compound	symmetry	system	method	remark	result	experiment
Ga5P3As2	R3m	(11-20) surface, 3.9 Å film	revTPSS	-	electron affinity 3.68 eV	-
Cu2SeBr	R3m	(11-20) surface, 7.7 Å film	PBEsol	-	mean distance to the nearest neighbour 2.298 Å; distance between the film's outermost nuclei 6.131 Å; shortest distance between two atoms 2.265 Å	-
RhPt	R-3m	-	PET-MAD-S 1.6 (machine-learned potential)	-	volume 14.6 Å³ per atom	-
wurtzite CuH	-	(10-10) surface, 12.2 Å film	PET-OMAD-S (machine-learned potential)	-	surface energy 0.46 J/m²	-
ordered YTa0.5Nb0.5O4	C2	neutral yttrium vacancy defect (site 1 of 2), 24-atom cell	PBE	doubtful: the moment doesn't fit the electron count, so bands are partly filled on this k-mesh	calculated widest gap near the Fermi level 3.532 eV; calculated gap between filled and empty levels 0.000 eV	-
MnFeNi	P3m1	(11-20) surface, 3.6 Å film	PBEsol	doubtful	surface energy 3.23 J/m²	-
rock-salt ZrN	Fm-3m	(110) surface, 6.4 Å film	LDA	-	work function 2.79 eV	ZrN (Fm-3m): work function = 3.9 eV
ordered Sn1.5Ge1.5N4	P-6	antimony substituting for tin, 1 in 6	MACE-MPA-0 (machine-learned potential)	-	substitution energy 1.08 eV	-
ordered Cd0.5Zn0.5Te	P-4m2	neutral cadmium vacancy defect, 32-atom cell, from the pure elements	PBE	doubtful: it includes the strain energy of another functional's geometry	formation energy 1.89 eV	-
Mo3Al3Si2Ge	C2	-	r2SCAN	-	density 6.367 g/cm³; mean distance to the nearest neighbour 2.580 Å; lattice constant a 4.758 Å; lattice constant b 8.251 Å; lattice constant c 6.611 Å; β of the conventional cell 90.25 °	-
In2GaSe3	Cm	sheet, 1 layer	PBE+D3(BJ)	-	electron affinity 4.25 eV	-
MgCdZn4O6	P3	-	PBEsol	-	density 5.474 g/cm³; mean distance to the nearest neighbour 1.983 Å; lattice constant a 5.724 Å; lattice constant c 5.284 Å; mean distance from Mg to its 4 nearest neighbours 1.953 Å; mean distance from Cd to its 4 nearest neighbours 2.190 Å	-
Sr2AuC	Cmcm	(001) surface, 5.0 Å film	PBEsol	-	surface energy 0.57 J/m²	-
nickeline (NiAs)	P6_3/mmc	-	PET-OMAD-S (machine-learned potential)	-	volume 14.0 Å³ per atom	volume = 14.07 Å³/atom (diffraction)
AlN	-	lead substituting for aluminum, under -1.5% of biaxial strain in the (0001) plane, 1 in 18	PBEsol+D3(BJ)	-	net spin moment of the cell 0.938 μB; largest spin moment on one atom 0.192 μB	-
ordered Mg0.25Zn0.25Cd0.5O	Cmc2_1	-	r²SCAN+rVV10	-	mean electron effective mass 0.19 electron masses	-
MoReS4	Cm	-	PBE+D3(BJ)	-	volume 17.0 Å³ per atom	-
Ti4Ta2HfVSi8	Cmmm	-	vdW-DF	-	calculated band gap 0.00 eV	-
Ta2W2CN3	Cmm2	Nb substituting for W, 1 in 8	LDA	-	lattice constant a 5.649 Å; lattice constant b 5.803 Å; lattice constant c 5.013 Å; mean distance from the doped site to its 6 nearest neighbours 2.202 Å; change in volume per atom 0.376 %	-
CaC2-type BaO2	-	-	PBEsol	doubtful	lattice constant c 6.802 Å	a = 3.806, c = 6.841 Å (C11)
Al6PAs3Sb2	Cm	neutral arsenic vacancy defect (site 2 of 3), 36-atom cell	PBE	doubtful: the moment doesn't fit the electron count, so bands are partly filled on this k-mesh	calculated gap between filled and empty levels 0.000 eV	-
FeNiB2	Amm2	(010) surface, 8.6 Å film	PET-OMat-S (machine-learned potential)	-	surface energy 2.84 J/m²	-
Ag2CO3	P21/m	-	PBEsol	-	volume 12.3 Å³ per atom	volume = 12.57 Å³/atom (diffraction)
ordered Ba0.5Ca0.5BiS2F	-	2D slab	HSE06@PBE	-	ionization potential 5.64 eV	-